Calculated properties

## AuI (space group P4_2/ncm)
vdW-DF-C09 results
average volume per atom: 30.4 Å^3/atom
experiment: volume 32.48 Å³/atom (diffraction)

## NbNaOH3 (space group P-1)
DFT (r2SCAN) results
average volume per atom: 11.6 Å^3/atom

## corundum-type Rh2O3, -0.75% biaxial strain parallel to (10-10)
DFT (PBE) results
hole eff. mass (directional harmonic avg.): 2.164 m0
strain energy per atom: 1.274 meV per atom
⟨σ∥⟩ (tension positive): -2.356 GPa

## TlIn (space group R-3m)
DFT (PBE) results
average volume per atom: 28.9 Å^3/atom

## Al2GaN3 (space group P3m1), +0.5% biaxial strain parallel to (0001)
PBE0@PBE results
theoretical direct band gap: 4.943 eV
experiment: Al2GaN3 (alloy, P63mc): band gap 4.87 eV (film, optical transmittance and reflectance)

## Ge3Si2C3 (space group P3m1)
DFT (PBE) results
average DOS within approximately ±0.2 eV of the Fermi level: 0.194 states/eV per atom

## Zr3GeO8 (space group C2/m)
MACE-MPA-0+D3(BJ) (machine-learned potential) results
enthalpy of formation: -3.07 eV atom⁻¹

## CaCo3Ir4O12 (space group Im-3)
DFT (r2SCAN) results
largest atomic spin magnetic moment: 2.270 μB

## zinc-blende SiGe
SCAN results
total energy with respect to the Imm2 structure: 11.45 meV per atom

## ZnMg2O3 (space group C2/m), -3% biaxial strain parallel to (001)
PBE+D3(BJ) results
theoretical direct band gap: 3.666 eV

## Sc3BSn (space group Pm-3m), -2% uniaxial strain along [111]
hybrid DFT (HSE06) results
theoretical energy gap: 0.00 eV

## Bi2Te3 (space group R-3m), +1.6% biaxial strain in the (0001) plane, other dimensions held
PET-OMAD-S+D3(BJ) (machine-learned potential) results
minimum optical phonon frequency ω_min at the Γ point (imaginary modes negative): 42.91 cm^-1